First-principles data

[DFT-PBE] 3C-gallium phosphide(110) slab, 11.7 Å thick film: E_vac − E_VBM = 5.3 eV; vs observed: ionisation energy = 6.01 eV ((110) face)
[HSE06@PBE] Ga1 In2 P3(010) slab [Imm2], 18.2 Å thick film: E_vac − E_VBM = 5.5 eV
[DFT-PBEsol] As1 Na1 Zn1(100) slab [P4/nmm], 4.1 Å thick film: E_vac − E_VBM = 3.3 eV
[DFT-PBEsol] Ge4 Si1 Sn1(010) slab [Imm2], H-terminated 4.1 Å slab: E_vac − E_VBM = 4.7 eV
[DFT (LDA)] WSSe [P-3m1], sheet, 1 layer (remark: doubtful): E_vac − E_VBM = 6.0 eV
[PBE+D3] In1 Sb1 Te3 [R3m], atomically thin sheet, 1 ML (remark: doubtful): E_vac − E_VBM = 4.8 eV
[PBE0@PBE] CsI3 [Pnma], (010) surface, 10.2 Å film: E_vac − E_VBM = 6.6 eV
[revPBE] Al2 Ga1 P3(112̄0) slab [P3m1], 3.9 Å thick film: E_vac − E_VBM = 5.7 eV
[DFT-PBE] Al1 As3 Ga2(100) slab [Imm2], 4.0 Å thick film: E_vac − E_VBM = 5.4 eV
[HSE06@PBE] ZnSiCS, (11-20) film, about 8 Å thick (on the ordered crystal's own axes), with O for the outermost S: E_vac − E_VBM = 5.1 eV
[DFT-PBE] HgZnS2 [P3m1], (11-20) surface, 7.9 Å film: E_vac − E_VBM = 5.9 eV
[DFT (LDA)] MoSeTe, sheet (remark: doubtful): E_vac − E_VBM = 5.8 eV
[DFT-PBE] Cr1 Li1 S1 Se1(112̄0) slab [R3m], 7.2 Å thick film: E_vac − E_VBM = 4.6 eV
[rev-vdW-DF2] ordered Sb₂Se₀.₅Te₂.₅ [C2/m], atomically thin sheet, 2 monolayers: E_vac − E_VBM = 5.0 eV
[DFT-PBEsol] Pb3Se2Te [C2/c], (010) surface, 19.8 Å film: E_vac − E_VBM = 4.6 eV
[HSE03] gallium(II) sulfide (GaS), atomically thin sheet: E_vac − E_VBM = 6.6 eV
[DFT-r2SCAN] Al1 Ga1 P1 Sb1(112̄0) slab [P3m1], 8.3 Å thick film: E_vac − E_VBM = 5.3 eV
[PBE+D3(BJ)] BiInSe2Te [R3m], sheet, 1 layer: E_vac − E_VBM = 5.3 eV
[DFT (LDA)] HfO2, sheet: E_vac − E_VBM = 8.2 eV
[PBE+D3(BJ)] Mg1 O6 Zn5(100) slab [C2], 14.5 Å thick film: E_vac − E_VBM = 6.1 eV
[BLYP] Pb4 S2 Se1 Te1(112̄0) slab [R3m], 6.6 Å thick film: E_vac − E_VBM = 4.3 eV
[HSE06@PBE] AlGaN2 [P3m1], (11-20) surface, 6.3 Å film: E_vac − E_VBM = 6.7 eV
[DFT (LDA)] O8 Ti3 Zn2(0001) slab [R3̄m], 9.4 Å thick film: E_vac − E_VBM = 7.1 eV
[DFT (LDA)] Cd1 Hg1 S1 Te1(112̄0) slab [P3m1], 4.3 Å thick film: E_vac − E_VBM = 5.7 eV